* Ge1 Hf1 O8 Zr2 (P1), -0.75% uniaxial strain along [100]: HSE06@PBE calculated smallest direct gap 5.891 eV
* F1 P1 Pt1 (P3m1), at 2 GPa: DFT-HSE06 calculated smallest direct gap 2.274 eV
* ordered W0.5Mo0.5Te2 (P-6m2), +4.5% biaxial strain in the (0001) plane: DFT-PBEsol calculated smallest direct gap 0.628 eV
* Hf1 O8 Si1 Zr2 (Amm2): WC calculated smallest direct gap 3.558 eV
* Na2 O3 Ti1 (C2/c), +1% uniaxial strain along [001], other dimensions held: r²SCAN0 calculated smallest direct gap 6.169 eV
* FeSi-type ruthenium monosilicide (P213): DFT-PBEsol calculated smallest direct gap 0.309 eV; vs experiment: band gap 0.31 eV (activated resistivity)
* Cl6 Cs1 Rb1 Zr1 (F-43m), -1.6% uniaxial strain along [110]: HSE06@PBE calculated smallest direct gap 5.338 eV
* Cl2 N1 P1 Sn2, ultrathin sheet: HSE06@PBE calculated smallest direct gap 1.483 eV
* ordered Ge1.5Si1.5N4 (Cc), +3% biaxial strain in the (001) plane: DFT-PBEsol calculated smallest direct gap 2.489 eV
* ordered HfS1.2Se0.8 (Cm): PW91 calculated smallest direct gap 0.637 eV
* cubic lanthanum aluminium oxide (Pm-3m), +3% biaxial strain in the (110) plane: GW (G0W0 from PBEsol) calculated smallest direct gap 4.661 eV; vs experiment: unstrained LaAlO3 (R-3c): band gap 5.6 eV (single crystal, optical measurement)
* perovskite caesium cadmium fluoride: GW (G0W0 from PBE) calculated smallest direct gap 7.011 eV
* Hf1 La1 Na1 O6 Ti1 (F-43m): DFT-PBE calculated smallest direct gap 2.346 eV
* Cd2 In1 O6 V1 (C2/m): DFT-PBE calculated smallest direct gap 1.311 eV
* Si5GeN8 (Cc), +6.75% shear strain between [001] and [010]: AM05 calculated smallest direct gap 4.114 eV
* ordered CdS0.8Se0.2 (R3m), +1.6% biaxial strain in the (10-10) plane: DFT-PBEsol calculated smallest direct gap 0.508 eV
* ordered RuGe0.75Si0.25 (R3), -0.5% biaxial strain in the (0001) plane: PBE0@PBE (remark: doubtful: the step to a band edge, which was taken from another method's bands, may not hold here) calculated smallest direct gap 0.857 eV
* C4 Pd1 Pt1 Rb4 (P-3m1), -1.5% biaxial strain in the (0001) plane: PBE0@PBE calculated smallest direct gap 3.100 eV
* Bi1 Cu1 S2 (I-42d): DFT-PBE calculated smallest direct gap 0.459 eV; vs experiment: Bi1 Cu1 S2 (Pnma): band gap 1.65 eV (approximate value)
* zinc-blende aluminum monophosphide (F-43m): DFT-r2SCAN calculated smallest direct gap 3.895 eV; vs experiment: smallest direct gap 3.6 eV (cubic, 4.2 K, at Γ point)
* SrMg2N2 (P-3m1): DFT-PBE calculated smallest direct gap 1.721 eV
* A-type yttrium sesquioxide: PBE+SOC calculated smallest direct gap 4.437 eV; vs experiment: Y2O3 (Ia-3): band gap 5.6 eV (approximate)
* ordered Sn0.25Ge0.75Br2 (P-6m2), -4.5% biaxial strain in the (0001) plane: DFT-PBE calculated smallest direct gap 1.885 eV
* Hf1 O6 Si1 Zn2 (R3): DFT-PBEsol calculated smallest direct gap 3.434 eV
* GeSi2N4 (R3m), -3% uniaxial strain along [0001]: DFT (LDA) calculated smallest direct gap 2.315 eV
* Al2 Ga1 N3 (P3m1), +1.5% biaxial strain in the (10-10) plane: GW (G0W0 from PBE) calculated smallest direct gap 4.108 eV; vs experiment: Al2 Ga1 N3 (alloy, P63mc): band gap 4.87 eV (film, optical transmittance and reflectance)
* O9 Pb3 Ti2 Zr1 (Pmm2), +1.5% uniaxial strain along [100], other dimensions held: DFT (LDA) calculated smallest direct gap 2.189 eV
* cubic potassium hexabromostannate(IV), on the lattice of K2SeBr6: r²SCAN+rVV10 calculated smallest direct gap 1.464 eV
* Mg2 Se6 Sn1 Te1, ultrathin sheet: DFT-PBE calculated smallest direct gap 1.044 eV
* ScIn2YN4 (P3m1), -1.5% biaxial strain in the (11-20) plane: DFT-HSE06 calculated smallest direct gap 1.804 eV
* ordered In0.5Ga0.5Se, ultrathin sheet: rSCAN calculated smallest direct gap 1.960 eV
* ZrS3 (P21/m), +1% biaxial strain in the (001) plane: GFN1-xTB (tight binding) (remark: doubtful: it relaxed to a cell whose proportions differ from the given one's by over 8%) calculated smallest direct gap 1.184 eV; vs experiment: unstrained ZrS3 (ZrSe3 type, P21/m): smallest direct gap 2.57 eV (single crystal, E perpendicular to b, optical absorption)